DFT results

GaYO3 (R-3c, rhombohedral) was studied in MACE-MPA-0 (machine-learned potential), where its atomic volume equals 11.4 Å³/atom.
Within PET-OMAD-S (machine-learned potential), SnHf2Sr3O9 (P-3m1, trigonal) (+1.6% biaxial strain in the (0001) plane) is found to have an atomic volume of 13.9 Å³/atom.
Within PET-OMat-S (machine-learned potential), Rb2KCs3Cl3Br3 (Cmm2, orthorhombic) (+3.6% biaxial strain in the (010) plane) is found to have an atomic volume of 38.1 Å³/atom.
Within SevenNet-l3i5 (machine-learned potential), Au2PdInSn4 (P2/m) is found to have an atomic volume of 24.5 Å³/atom.
Within GGA-PBEsol, Nb2YLaO8 (C2, monoclinic) (+1.5% biaxial strain in the (010) plane) is found to have an atomic volume of 13.1 Å³/atom.
Within AM05, In2Ag2Sb (Cm, monoclinic) is found to have an atomic volume of 21.9 Å³/atom.
HfSnO4 (P-3m1) (+1% biaxial strain in the (0001) plane) was studied in PBE+D3(BJ), where its atomic volume equals 14.0 Å³/atom.
Within PBE+D3(BJ), B1 CaSe is found to have an atomic volume of 25.4 Å³/atom.
Within r2SCAN+D3(BJ)-ATM+SOC, wurtzite AlSb is found to have an atomic volume of 29.1 Å³/atom. Measurements on AlSb (F-43m) find a volume of 28.86 Å³/atom (diffraction).
PdSi4 (Ccce, orthorhombic) was studied in r²SCAN, where its atomic volume equals 15.3 Å³/atom.
Li (Im-3m) (started as bcc) was studied in r²SCAN, where its atomic volume equals 21.2 Å³/atom. Measurements on it find a volume of 21.05 Å³/atom (20 K, diffraction).
Within GGA-PBEsol, BAlAsBi (P3m1, trigonal) is found to have an atomic volume of 21.8 Å³/atom.